crystal & space group & system & functional & remark & result & measured \\
\hline
HfO$_{6}$SnSr$_{2}$ & #225 & - & revTPSS & doubtful: it includes the strain energy of another functional's geometry & E$_{f}$ -2.85 eV per atom & - \\
ordered Si$_{2.5}$Ge$_{0.5}$N$_{4}$ & #6 & uniaxial [100] strain of +3% & PBEsol & - & unit-cell edge length a 7.927 angstrom; lattice constant b 2.939 angstrom; lattice parameter c 7.712 angstrom; volumetric mass density 3.501 g/cm^3; mean NN distance 1.752 angstrom; shortest N–neighbor distance in the first coordination shell 1.723 angstrom & - \\
Ge3C2 & Imm2 & - & SevenNet-0 (machine-learned potential) & doubtful: it includes the strain energy of another functional's geometry & E$_{f}$ 0.65 eV per atom & - \\
trigonal elemental selenium & - & (0001) in-plane biaxial strain of -0.8% & HSE06@PBE & - & calculated smallest valence-to-conduction band gap at the same k-point 0.986 eV & unstrained Se (P3221): smallest direct gap 1.95 eV (at an unstated temperature) \\
Al$_{2}$CaHfO$_{6}$ & #155 & - & LDA & - & calculated smallest valence-to-conduction band gap at the same k-point 3.868 eV & - \\
calcium metastannate & #160 & pressure: 16 GPa & LDA & - & volume change -8.352 % & - \\
cobaltous chloride & - & two-dimensional (2D) nanosheet, -0.75% uniaxial strain along the shortest lattice vector & PBEsol & - & work function Φ 6.01 eV & - \\
C$_{6}$GeSi$_{5}$ & #156 & - & r2SCAN+SOC & - & E$_{f}$ -0.23 eV per atom & - \\
diantimony triselenide & - & two-dimensional (2D) nanosheet & PBE & - & hole effective mass (harmonic mean over directions) 0.581 m_e & - \\
AlAs$_{4}$GaIn$_{2}$ & #6 & uniaxial [100] strain of +1% & SevenNet-l3i5 (machine-learned potential) & - & atomic volume 26.7 Å³/atom & - \\
tantalum(IV) selenide & - & two-dimensional (2D) nanosheet & PBEsol & - & D(E) averaged from about 0.2 eV below to about 0.2 eV above E$_{F}$ 0.807 states/eV per atom & - \\
Pb5C4Ge & R3m & at 2 GPa & PBEsol & - & unit-cell edge length a 3.792 angstrom; lattice parameter c 48.69 angstrom; volumetric mass density 9.503 g/cm^3; mean NN distance 2.315 angstrom; shortest Pb–neighbor distance in the first coordination shell 2.246 angstrom; longest Pb bond length in the first coordination shell 2.315 angstrom & - \\
Al$_{2}$In$_{4}$P$_{3}$Sb$_{3}$ & #8 & (001) in-plane biaxial strain of +1.5% & PET-OMat-S (machine-learned potential) & - & E$_{strained}$ − E$_{unstrained}$ 4.058 meV per atom; average in-plane stress (tensile positive) 1.469 GPa & - \\
ordered Hf$_{0.5}$Zr$_{0.5}$Si & #26 & - & PBEsol & - & D(E) averaged from about 0.4 eV below to about 0.4 eV above E$_{F}$ 0.289 states/eV per atom; ΔE vs. Pmn21 order 0.577 meV per atom & - \\
wurtzite gallium monoarsenide & #186 & - & PBE+D3(BJ) & - & elastic stiffness coefficient c$_{33}$ 153.5 GPa; elastic stiffness coefficient c$_{44}$ 33.75 GPa; ν (Hill average) 0.245; Vickers hardness (empirical model) 6.325 GPa; longitudinal wave velocity of the polycrystalline aggregate 4.862 km s⁻¹; shear sound speed (polycrystalline) 2.825 km s⁻¹ & GaAs (F-43m): Poisson's ratio 0.24, longitudinal speed of sound 5.24 km/s, transverse speed of sound 3.35 km/s (single crystal, 300 K, piezoelectrically active shear mode); GaAs (phase not stated): Knoop hardness 750 kgf/mm² (single crystal, 25 g indentation load) \\
Co$_{4}$MnNi$_{3}$ & #115 & uniaxial [001] strain of -2% & PBEsol & - & magnetic moment per atom 1.43 Bohr magnetons per atom & - \\
sodium metagallate & #156 & - & r2SCAN+D4 & - & atomic volume 13.0 Å³/atom & NaGaO2 (Pna21): volume 13.12 Å³/atom (diffraction) \\
AsGa$_{3}$P$_{2}$ & #44 & fixed In$_{3}$P$_{2}$As cell & GFN1-xTB (tight binding) & - & G$_{H}$ 25.95 GPa; Hill-averaged Young's modulus 59.43 GPa; ν (Hill average) 0.145; longitudinal wave velocity of the polycrystalline aggregate 4.199 km s⁻¹; shear sound speed (polycrystalline) 2.706 km s⁻¹; Debye temperature derived from elastic moduli 294.7 K & - \\
MoPt$_{2}$Si$_{3}$ & #26 & uniaxial [001] strain of -0.5% & PET-OMAD-S (machine-learned potential) & - & atomic volume 14.5 Å³/atom & unstrained MoPt2Si3 (Pmc21): volume 14.57 Å³/atom (293 K, diffraction) \\
S$_{3}$Se$_{3}$Sn$_{2}$Ti & - & two-dimensional (2D) nanosheet, ε = +1% along the shortest lattice translation, zero transverse strain & WC & - & E$_{strained}$ − E$_{unstrained}$ 0.500 meV per atom; uniaxial membrane stress (negative in compression) 0.597 N/m & - \\
CuPt-ordered InGaAs2 & R3m & - & PBE & doubtful & elastic stiffness coefficient c$_{44}$ 27.40 GPa; ν (Hill average) 0.264; Vickers hardness (empirical model) 4.496 GPa; longitudinal wave velocity of the polycrystalline aggregate 4.224 km s⁻¹; shear sound speed (polycrystalline) 2.393 km s⁻¹; Debye temperature derived from elastic moduli 265.1 K & - \\
ZrSnS4 & Imma & - & r²SCAN & - & calculated bandgap energy 0.59 eV & - \\
silver tetrafluoroaurate & #140 & (001) in-plane biaxial strain of +2% & vdW-DF-cx & - & E$_{strained}$ − E$_{unstrained}$ 1.667 meV per atom; average in-plane stress (tensile positive) 0.941 GPa & - \\
fluorite magnesium difluoride & #225 & - & GW (G0W0 from PBE) & - & calculated bandgap energy 10.04 eV & MgF2 (P42/mnm): band gap 12.0 eV \\